Calculated properties

* tetragonal Ni$_{3}$Si (I4/mmm): DFT-HSE06 (remark: doubtful: it includes the strain energy of another functional's geometry) total energy with respect to the Pm$\bar{3}$m structure 32.47 meV per atom
* Fe5Ni (P4/mmm), +3% uniaxial strain along [001], other dimensions held: HISS (remark: not the ground state) calculated band gap E$_{g}$ 0.00 eV
* YScSi (P4/nmm): vdW-DF-cx enthalpy of formation -0.70 eV atom⁻¹
* orthorhombic As$_{2}$SSe$_{2}$ (Immm): DFT-PBEsol enthalpy of formation -0.06 eV atom⁻¹
* tetragonal Al$_{3}$Ga$_{2}$Ta (P$\bar{4}$m2): DFT-r2SCAN average volume per atom 16.7 Å3/atom
* Zn2AgInTe4 (I-42m): DFT-r2SCAN average volume per atom 31.2 Å3/atom
* rhombohedral YRbS$_{2}$ (R$\bar{3}$m): DFT (LDA) average volume per atom 25.6 Å3/atom [experimental value: volume = 26.95 Å³/atom (302 K, diffraction)]
* rhombohedral SnCr$_{2}$NiO$_{6}$ (R3): AM05 direction-averaged hole mass m$_{h}$ (harmonic mean) 3.433 m0, largest local spin magnetic moment μ$_{spin}$ 2.864 Bohr magnetons
* Sr2MnO3 (Immm): DFT-HSE06 (remark: without LO-TO splitting) ω$_{max}$(Γ) 519 1/cm
* RaSrSTe (R3m), +3% uniaxial strain along [0001], other dimensions held: WC calculated minimum direct band gap 1.937 eV
* cubic SnTi$_{3}$ (Pm$\bar{3}$m): PET-OMat-S (machine-learned potential) average volume per atom 18.0 Å3/atom
* trigonal SnSeTe (P$\bar{3}$m1), +1.5% (0001) biaxial strain: DFT (LDA) average volume per atom 26.3 Å3/atom